Crystal & Symmetry & Case & Theory & Remark & Result & experimental value \\
\hline
AuCl2K & Amm2 & - & revPBE & - & hole mass (harmonic mean over directions) 1.425 m_e & - \\
α-titanium monoxide & - & (001)-plane biaxial strain: -2% & PBEsol+U & doubtful: the average over energy may be far from the value at the Fermi level itself, and can even change the other way & density of states within about 0.2 eV of the Fermi level 0.274 states/eV per atom & - \\
InS (indium monosulfide) & Fm-3m & - & LDA & doubtful: it includes the strain energy of another functional's geometry & energy relative to the P63/mmc structure 59.74 meV/atom & - \\
N3Sc2Y & Immm & - & WC & - & volume 12.2 Å³ per atom & - \\
Li2Se2V & P-4m2 & - & SevenNet-l3i5 (machine-learned potential) & without LO-TO splitting & top optical phonon 371 cm⁻¹ & - \\
hcp cobalt & - & - & PBEsol & without LO-TO splitting & top optical phonon 267 cm⁻¹ & - \\
rock-salt CdTe & Fm-3m & - & PBEsol & - & volume 27.1 Å³ per atom & CdTe (F-43m): volume = 34.01 Å³/atom (diffraction) \\
CoFeSi4 & R-3m & ε_biax = +2.4% in the (0001) plane, all other strains zero & LDA & - & density of states within about 0.2 eV of the Fermi level 0.615 states/eV per atom & - \\
Ge4SnTe5 & Cm & - & TPSS & doubtful & mean electron mass 0.15 electron masses & - \\
CNNbTa & P3m1 & (0001)-plane biaxial strain: -0.5% & PBE & - & strain normal to the (0001) plane 0.279 % & - \\
GeO4Ti & Cmmm & (001)-plane biaxial strain: +1.6% & optB88-vdW & - & calculated smallest direct gap 1.185 eV & - \\
PdRuSi2 & P21 & - & PET-OMat-S (machine-learned potential) & - & lowest optical phonon at the zone centre (negative if imaginary) 93.35 cm⁻¹ & - \\
C3GeSnV3 & Pmm2 & external pressure of 4 GPa & PBEsol & - & volume 13.9 Å³ per atom & - \\
ReRu2Si2Y & Cmmm & - & PBE & - & volume 16.4 Å³ per atom & - \\
Fe6Ga2C & P4/mmm & -3.6% biaxial strain in the (100) plane & PBEsol & - & volume 10.5 Å³ per atom & - \\
Co2K2O7Si2 & P-31m & - & r2SCAN & - & largest spin moment on one atom 2.710 μB & - \\